Calculated properties

- FePt₃ (Pm3̄m, cubic), lattice fixed to that of Ni₃Fe: GGA-PBEsol electronic DOS in a window of about ±0.2 eV centered on the Fermi energy 1.099 states/eV per atom, average electron speed at the Fermi level 3.735 10⁵ m/s, spin polarization near the Fermi level -31.22 %, max. atomic spin moment m_s 2.402 μB [expt.: unstrained FePt3 (Cu3Au type, Pm-3m): ordered moment 3.3 μB (for Fe, atomically ordered, neutron diffraction)]
- CIn₂S (P3m1, trigonal), -1% biaxial strain parallel to (0001): PBE+D3(BJ) ΔE vs. the undeformed cell 2.323 meV per atom, avg. in-plane stress (+ = tension) -1.809 GPa
- K4HgCS (R3m), -1% biaxial strain in the (0001) plane: GGA-PBE cell volume per atom 30.1 Å3/atom
- MgO₂Sn (P4mm, tetragonal): DFT-LDA ΔH_f -2.00 eV per atom
- In7P5As2 (C2), C2 order with 52% unlike pairs: r2SCAN meta-GGA density ρ 4.962 g/cm³, mean nearest-neighbor separation 2.570 angstrom, cell parameter a 13.33 angstrom, lattice constant b 5.964 angstrom, lattice parameter c 9.427 angstrom, cell angle beta (conventional cell) 98.14 °
- BrIKRb (P4/mmm, tetragonal), (001) plane strained biaxially by +3.6%, remaining dimensions unchanged: GGA-PBE lowest zone-center optical phonon frequency (negative if imaginary) 28.55 cm-1, one-third of the trace of the high-frequency dielectric tensor 2.523, long-wavelength index of refraction (isotropic average) 1.588, double refraction (n_e − n_o) 0.006
- SSeTa₂ (P6̄m2, hexagonal): GGA-PBEsol cell volume per atom 16.1 Å3/atom
- CNb₂ (P3̄m1, trigonal): DFT-LDA cell volume per atom 13.6 Å3/atom
- AgCuIn₅Sn (P4mm, tetragonal), at 1.5 gigapascals: PBEsol+D3(BJ) calculated band gap 0.00 eV
- Ni2MnGa (Fm-3m): r2SCAN meta-GGA electronic DOS in a window of about ±0.2 eV centered on the Fermi energy 0.710 states/eV per atom, average electron speed at the Fermi level 4.116 10⁵ m/s, spin polarization near the Fermi level -50.66 %, max. atomic spin moment m_s 3.659 μB [expt.: ordered moment 3.86 μB (L2_1, for Mn)]
- InGaAl2O6 (Cm): MACE-MPA-0 (machine-learned potential) cell volume per atom 11.2 Å3/atom
- O₄SiSn (C2, monoclinic), (010) plane strained biaxially by +2.4%, remaining dimensions unchanged: GGA-PBEsol electron effective mass m* 0.64 m0
- AgF₆MnNa (P4₂nm, tetragonal): PBE+U max. atomic spin moment m_s 3.150 μB
- Cl₂Mg (P4₂/mnm, tetragonal), +1% biaxial strain parallel to (001): GGA-PBE electron effective mass m* 0.38 m0
- Gd₂InO₇Sb (Imma, orthorhombic): PBE+U cell volume per atom 13.6 Å3/atom
- bcc Fe, initial space group Fmmm, No. 69: GGA-PBE total magnetic moment per atom 2.20 μB per atom [expt.: saturation moment per atom 2.216 μB (extrapolated to 0 K)]
- tetragonal FLaO (P4/nmm, tetragonal): GGA-PBEsol cell parameter a 4.037 angstrom, lattice parameter c 5.773 angstrom, density ρ 6.138 g/cm³, mean nearest-neighbor separation 2.449 angstrom, d_min(F–first shell) 2.600 angstrom, longest center-to-vertex distance in the F coordination polyhedron 2.887 angstrom [expt.: a = 4.091, c = 5.837 Å (γ, tetragonal PbFCl type); FLaO (phase not stated): density 6.02 g/cm³]
- Ti (R3̄m, rhombohedral): r2SCAN meta-GGA electronic DOS in a window of about ±0.4 eV centered on the Fermi energy 1.164 states/eV per atom
- CdHg5Se6 (Pm): Stillinger-Weber (force field) modulus of rigidity (Hill average) 20.61 GPa, Young's modulus E in the Hill approximation 54.60 GPa, ν (Hill average) 0.325, v_L (polycrystal) 3.184 km/s, speed of sound (shear waves, polycrystal) 1.622 km/s, θ_D from the mean sound velocity 178.0 K
- AsTm (Fm3̄m, cubic), lattice fixed to that of TmSb: PET-OMat-S (machine-learned potential) (remark: without LO-TO splitting) highest Γ-point phonon frequency 84 cm-1
- anatase HfO₂, +0.5% biaxial strain parallel to (001): r2SCAN meta-GGA ΔE vs. the undeformed cell 0.605 meV per atom, avg. in-plane stress (+ = tension) 1.534 GPa
- FePtPdNi (Pmmm), -0.75% biaxial strain in the (010) plane: EAM (force field) cell volume per atom 12.8 Å3/atom
- graphite (C) (P63/mmc), +3% biaxial strain in the (0001) plane: vdW-DF cell volume per atom 10.0 Å3/atom [expt.: unstrained C (P63/mmc): volume 8.82 Å³/atom (diffraction)]
- Mn2STe (P3m1): GGA-PBEsol (remark: not the ground state; without LO-TO splitting) highest Γ-point phonon frequency 294 cm-1
- Hf2ZrTiO8 (Amm2): r2SCAN+rVV10 calculated band gap 3.19 eV
- Nb₂P₃Ta (Cm, monoclinic): GGA-PBE bulk modulus B 194 GPa
- AlAuCo (P3m1, trigonal): SevenNet-0 (machine-learned potential) lowest zone-center optical phonon frequency (negative if imaginary) 84.13 cm-1
- AlN₂Y (P4/mmm, tetragonal): AM05 directionally averaged hole effective mass (harmonic mean) 0.201 m0, modulus of rigidity (Hill average) 140.6 GPa, Young's modulus E in the Hill approximation 335.3 GPa, elastic stiffness constant C11 372.5 GPa, elastic stiffness constant C12 68.00 GPa
- 2H-SiC (P63mc), +0.75% biaxial strain in the (0001) plane: GW (G₀W₀@LDA) calculated band gap 3.27 eV [expt.: unstrained SiC (2H, P63mc): band gap 3.33 eV (indirect)]
- HfTi3N4 (R-3m), +2% uniaxial strain along [0001], other dimensions held: r2SCAN meta-GGA electronic DOS in a window of about ±0.2 eV centered on the Fermi energy 0.380 states/eV per atom, ΔE vs. the undeformed cell 5.925 meV per atom, σ_uniaxial (tensile > 0) 9.771 GPa
- O₂Ta (I4₁/amd, tetragonal): GGA-PBE cell volume per atom 12.0 Å3/atom [expt.: O2Ta (I41/a): volume 11.31 Å³/atom (diffraction)]
- GaO₇ScSi₂ (C2, monoclinic): GGA-PBE speed of sound (shear waves, polycrystal) 4.240 km/s, θ_D from the mean sound velocity 631.7 K